crystal; symmetry; case; method; mean atomic volume [Å3/atom]; measured
Zn2SeTe; Pmn21; -; MACE-MPA-0 (machine-learned potential); 26.6; -
CoCr2O4 spinel; -; (001) biaxial strain, ε = -2.4%; rigid-ion Morse (force field); 10.3; unstrained CoCr2O4 (Fd-3m): volume 10.34 Å³/atom (diffraction)